{"compound": "Bi2 Mn1 Te4", "space_group": "P1̄, #2", "system": "Bi_Te× (site 3 of 4), periodic cell with 28 atoms", "method": "DFT-r2SCAN", "remark": "not the ground state", "mean outward shift of the defect site's first shell of neighbours [Å]": 0.000, "largest shift of a host atom [Å]": 0.168}
{"compound": "AuCu6Sn5", "space_group": "P-6m2", "method": "BEEF-vdW", "density of states within about 0.4 eV of the Fermi level [states/eV per atom]": 0.371}
{"compound": "Ir2 Ni1", "system": "(001) surface slab, ~12 Å thick ({110} of the parent cubic lattice), outermost Ir replaced by Rh", "method": "DFT-r2SCAN", "calculated band gap [eV]": 0.00}
{"compound": "N4 V2 Zr1", "space_group": "Cmcm, #63", "method": "DFT-r2SCAN", "density of states within about 0.4 eV of the Fermi level [states/eV per atom]": 0.531}
{"compound": "Co4 Cu1 Fe1 Se8", "space_group": "I4̄m2, #119", "system": "V_Se× (next to 3 Co and 1 Fe), 28 atoms per supercell, pure elements as reference", "method": "DFT-HSE06", "remark": "not the ground state; doubtful: it includes the strain energy of another functional's geometry", "formation energy [eV]": 2.09}
{"compound": "Ag2 O4 Si1 Zn1", "space_group": "Pc, #7", "system": "Cd_Zn, 1 in every 4 substituted", "method": "MS0", "remark": "doubtful: it includes the strain energy of another functional's geometry", "substitution energy [eV]": 0.99}
{"compound": "In2 Mg2 Sr1 Zn2", "space_group": "R3̄m, #166", "system": "(112̄0) surface plane, 6.9 Å thick film", "method": "DFT-HSE06", "remark": "doubtful: it includes the strain energy of another functional's geometry", "surface energy [J/m2]": 0.71}
{"compound": "VPt2Pd6", "space_group": "Fmmm", "system": "(100) surface, 5.8 Å film", "method": "DFT-r2SCAN", "work function [eV]": 4.87}
{"compound": "Cu2CdSiS3Se", "space_group": "Cm", "system": "(010) surface, 15.5 Å film", "method": "DFT-HSE06", "ionization potential [eV]": 6.37}
{"compound": "W7Ni6", "space_group": "R-3m", "system": "(10-11) surface, 8.1 Å film", "method": "DFT-r2SCAN", "density of states within about 0.2 eV of the Fermi level [states/eV per atom]": 0.952}
{"compound": "Al2 As1 Sb1", "space_group": "Pmm2, #25", "system": "Al_As× (site 2 of 2), periodic cell with 48 atoms", "method": "DFT-r2SCAN", "mean outward shift of the defect site's first shell of neighbours [Å]": 0.068, "largest shift of a host atom [Å]": 0.104}
{"compound": "Cl1 F3 Pd1 Rb2", "space_group": "Amm2, #38", "system": "V_Cl×, periodic cell with 28 atoms", "method": "DFT-r2SCAN", "net spin moment of the cell [μB]": 1, "largest spin moment on one atom [μB]": 0.661}
{"compound": "Cd3 Pb4 S5 Te2", "space_group": "P1, #1", "system": "Te_Pb× (site 2 of 4), periodic cell with 28 atoms", "method": "DFT-PBEsol", "calculated widest gap near the Fermi level [eV]": 0.472, "calculated gap between filled and empty levels [eV]": 0.472}
{"compound": "Cu1 Mo1 Zr2", "system": "(110) surface slab, ~7 Å thick", "method": "DFT (LDA)", "density of states within about 0.2 eV of the Fermi level [states/eV per atom]": 1.096}
{"compound": "ordered chalcopyrite zinc tin phosphide", "system": "Rh_Zn, 1 in every 10 substituted", "method": "DFT-r2SCAN", "substitution energy [eV]": 1.25}
{"compound": "Cu3 Nb2 O8", "space_group": "P1̄, #2", "system": "(001) surface plane, 11.5 Å thick film", "method": "DFT-PBEsol", "remark": "not the ground state", "work function [eV]": 6.95}
{"compound": "Ca1 I1 N1 Sr1", "space_group": "P6̄m2, #187", "system": "V_N×, periodic cell with 32 atoms", "method": "DD-r²SCANH", "calculated gap between filled and empty levels [eV]": 0.000}
{"compound": "S3 Se1 Ta1 Tl3", "space_group": "R3m, #160", "method": "DD-r²SCANH", "calculated widest gap near the Fermi level [eV]": 3.396, "calculated gap between filled and empty levels [eV]": 3.396}
{"compound": "In3 Pt2", "space_group": "P3̄m1, #164", "system": "(101̄0) surface plane, 7.9 Å thick film", "method": "DFT-r2SCAN", "mean distance to the nearest neighbour [Å]": 2.675, "distance between the film's outermost nuclei [Å]": 6.533, "shortest distance between two atoms [Å]": 2.612}
{"compound": "Hf1 N5 Zr5", "space_group": "P1̄, #2", "system": "Mo_Zr (site 3 of 3), 1 in every 15 substituted", "method": "r²SCAN+SOC", "remark": "doubtful: it includes the strain energy of another functional's geometry", "substitution energy [eV]": 2.63}
{"compound": "hcp nickel", "method": "OFR2", "net spin moment of the cell [μB]": 23.51, "largest spin moment on one atom [μB]": 0.660, "expt.": "Ni (Fm-3m): ordered moment = 0.6 μB (for Ni, reduced to saturation at 0 K)"}
{"compound": "hexagonal lithium potassium sulfate", "system": "V_O× (2-fold site), 42 atoms per supercell, pure elements as reference", "method": "SCAN+rVV10", "remark": "doubtful: it includes the strain energy of another functional's geometry", "formation energy [eV]": 3.48}
{"compound": "Co1 Fe1 Ni6", "space_group": "Cmcm, #63", "method": "DFT-PBEsol", "volume [Å³/atom]": 10.5}
{"compound": "VTaO4", "space_group": "P2/c", "system": "neutral O interstitial, 24-atom cell", "method": "DFT-r2SCAN", "net spin moment of the cell [μB]": 6, "largest spin moment on one atom [μB]": 1.531}
{"compound": "alpha-cristobalite SiO2", "space_group": "P41212", "system": "(101) surface, 8.2 Å film", "method": "r²SCAN+D4", "ionization potential [eV]": 9.02, "expt.": "SiO2 (amorphous): ionisation energy = 9.4 eV"}
{"compound": "ThCrS3", "space_group": "Pnma", "system": "(001) surface, 11.7 Å film", "method": "DFT-r2SCAN", "remark": "not the ground state; doubtful", "surface energy [J/m2]": 0.89}
{"compound": "Pb3CdSe3Te", "space_group": "R3m", "system": "neutral Pb-on-Te antisite, 32-atom cell", "method": "DD-RSH-CAM", "remark": "doubtful: the moment doesn't fit the electron count, so bands are partly filled on this k-mesh", "calculated widest gap near the Fermi level [eV]": 0.272, "calculated gap between filled and empty levels [eV]": 0.000, "net spin moment of the cell [μB]": 0.999, "largest spin moment on one atom [μB]": 0.197}
{"compound": "Al1 Ca1 Ga2 Mg1", "system": "(100) surface slab, ca. 11 Å thick, outermost aluminum exchanged for indium", "method": "DFT (LDA)", "density of states within about 0.2 eV of the Fermi level [states/eV per atom]": 0.433}
{"compound": "In1 Mg1 Pd1 Ti1", "space_group": "P4mm, #99", "system": "Ge_In, 1 in every 8 substituted", "method": "DFT-HSE06", "density of states within about 0.4 eV of the Fermi level [states/eV per atom]": 0.498}
{"compound": "Hf4NbC2N3", "space_group": "Cm", "system": "(010) surface, 6.8 Å film", "method": "HSE12s", "calculated band gap [eV]": 0.00}
{"compound": "C2 Hf1 Ti1", "system": "(100) surface slab, ~10 Å thick ({110} of the parent cubic lattice), outermost Ti replaced by Mo", "method": "HISS", "density of states within about 0.2 eV of the Fermi level [states/eV per atom]": 0.285}
{"compound": "C3 Ge4 Si7", "space_group": "P1, #1", "system": "Sn_Si (site 6 of 7), 1 in every 14 substituted", "method": "r²SCAN+SOC", "density of states within about 0.4 eV of the Fermi level [states/eV per atom]": 0.059}